ordered Si0.5Sn0.5 (space group Cm)
functional: PW91
volume: 28 Å³ per atom

RhF3 (space group R-3c)
functional: PBE
volume: 12 Å³ per atom
lab value: volume 11.64 Å³/atom (diffraction)

Sr2ZrSnO6 (space group P4/m), +2% equibiaxial strain in (001)
functional: PBEsol
strain normal to the (001) plane: -1.133 %

Na2CdPb (space group F-43m)
functional: LDA
energy of formation: -0.2 eV per atom

ZrGe3O8 (space group C222), -3% equibiaxial strain in (100)
functional: PBEsol
remark: doubtful
hole mass (harmonic mean over directions): 2.215 m_e

ordered TiSTe0.5Se0.5 (space group P3m1)
functional: PBE+D3(BJ)
density: 4.934 g/cm³
mean distance to the nearest neighbour: 2.486 Å
lattice constant a: 3.462 Å
lattice constant c: 23.75 Å
mean distance from the Ti site to its 6 nearest neighbours: 2.532 Å

ordered CoNiSi0.5Ge0.5 (space group Pm)
functional: PET-OMat-S (machine-learned potential)
lowest optical phonon at the zone centre (negative if imaginary): 106.2 cm⁻¹

Al4Sb3Bi (space group Cm)
functional: PBEsol
hole mass (harmonic mean over directions): 0.154 m_e

SiGa (space group P63/mmc)
functional: r²SCAN
remark: doubtful: it includes the strain energy of another functional's geometry
energy of formation: 0.4 eV per atom

ordered YSc2.5Ga0.5N4 (space group P4/mmm), +2% equibiaxial strain in (001)
functional: PBEsol
strain normal to the (001) plane: -1.125 %

CoCu (space group R-3m)
functional: PBE
remark: doubtful: it includes the strain energy of another functional's geometry
energy relative to the Cmmm structure: -49.60 meV/atom

LiBS2 (space group P3m1)
functional: LDA
static permittivity: 12

Mg3As2 (space group Pn-3m), +1.6% biaxial strain in the (001) plane
functional: r²SCAN
energy relative to the unstrained cell: 4.190 meV/atom
mean in-plane stress, positive in tension: 1.754 GPa

TaW (space group Cmme), +0.5% equibiaxial strain in (100)
functional: PET-OMAD-S (machine-learned potential)
energy relative to the unstrained cell: 0.753 meV/atom
mean in-plane stress, positive in tension: 1.459 GPa

Ca3W2O9 (space group R-3c)
functional: MACE-MPA-0 (machine-learned potential)
remark: without LO-TO splitting
top optical phonon: 815 cm⁻¹

Ba3NiRuO6 (space group C2/c)
functional: r²SCAN
largest spin moment on one atom: 1.590 μB

Cd3HgZn2S6 (space group Cm), uniaxially strained by +2.4% along [100]
functional: r²SCAN
longest distance from S to its first shell of neighbours: 2.594 Å
mean transverse strain: -0.839 %

CdMnTe2 (space group P4/mmm)
functional: PBE+SOC
remark: not the ground state
largest spin moment on one atom: 4.336 μB

PrO2 (space group Fm-3m)
functional: PBE
lattice constant a: 5.721 Å
density: 6.135 g/cm³
mean distance to the nearest neighbour: 2.477 Å
lab value: a = 5.39 Å (fluorite type (C1))

Ni3Cu (space group I4/mmm)
functional: BLYP
remark: doubtful: it includes the strain energy of another functional's geometry
energy relative to the R-3m structure: 20.77 meV/atom

L12 LaSn3 (space group Pm-3m)
functional: PBE
bulk modulus: 54 GPa
lab value: bulk modulus 51.5 GPa (295 K, from elastic constants of the neutron phonon dispersion)

MnFePt6 (space group P4/mmm), under biaxial strain of +1.6% in the (100) plane, other dimensions fixed
functional: PBE
net moment: 1.1 μB per atom

CoNi2Sn6 (space group Immm)
functional: LDA
density of states within about 0.2 eV of the Fermi level: 0.409 states/eV per atom

InGaS2 (space group R3m)
functional: PBE+D3(BJ)
volume: 24 Å³ per atom